First-principles data

1. Ag4CuInSn2 (Pm): PBEsol (remark: doubtful: it includes the strain energy of another functional's geometry) heat of formation 0.02 eV atom⁻¹
2. MnP-type nickel monosilicide, under biaxial strain of +1.2% in the (001) plane: LDA mean atomic volume 11.6 Å^3/atom; vs measured: unstrained NiSi (Pnma): volume 12.09 Å³/atom (diffraction)
3. Cd2Hg2S3Se (No. 156), under biaxial strain of +2% in the (10-10) plane: PBE mean atomic volume 27.9 Å^3/atom
4. InGa3N4 (No. 187): PBE crystallographic density D_x 6.234 g/cm3, average distance from each atom to its closest neighbor 2.014 angstrom, unit-cell parameter a 3.488 angstrom, lattice parameter c 9.608 angstrom, Ga-site bond distance averaged over the first neighbor shell 2.081 angstrom